Calculated properties

[HSE] Cs3ErAs2 (Pccm) (remark: 4f levels left out): calculated smallest direct gap = 1.17 eV, calculated SOC-corrected band gap = 1.16 eV
[HSE] SrCo2F6 (P-31m): calculated smallest direct gap = 5.08 eV, mass density = 4.07 g/cm³, energy relative to the most stable decomposition products = 10 meV per atom
[HSE] M'-yttrium orthotantalate: calculated smallest direct gap = 6.12 eV; vs expt.: YTaO4 (C2/c): optical gap 5.0 eV (single crystal, absorption edge from Tauc plots of polarized transmittance)
[r2SCAN+U] KCu3Ni3Sc(P2O7)4 (P2): calculated smallest direct gap = 1.97 eV
[HSE] LuRhO3 perovskite: calculated smallest direct gap = 2.79 eV; vs expt.: band gap 2.2 eV
[HSE] HfSn2O4 (P42/mbc): calculated smallest direct gap = 2.68 eV, calculated SOC-corrected band gap = 2.66 eV
[HSE] anatase-type zirconium oxide: calculated smallest direct gap = 5.78 eV; vs expt.: ZrO2 (monoclinic, P21/c): smallest direct gap 5.3 eV (electron energy loss spectroscopy)
[HSE] Li2Mg2Hf3N6 (R-3m): calculated smallest direct gap = 3.23 eV, calculated SOC-corrected band gap = 2.29 eV
[HSE] Tl2BaCdBr2F4 (P4/nmm): calculated smallest direct gap = 3.66 eV
[HSE] ZnO (zinc monoxide) (P3m1): calculated smallest direct gap = 2.42 eV, mass density = 5.74 g/cm³, energy relative to the most stable decomposition products = 34 meV per atom; vs expt.: ZnO (P63mc): band gap 3.2 eV (bulk), density 5.61 g/cm³ (bulk)
[HSE] K2TiO2(O2) (C2/c): calculated smallest direct gap = 5.08 eV
[HSE] LiBiO3 (lithium bismuthate) (R-3): calculated smallest direct gap = 2.88 eV; vs expt.: LiBiO3 (Pccn): optical gap 1.7 eV (diffuse reflectance)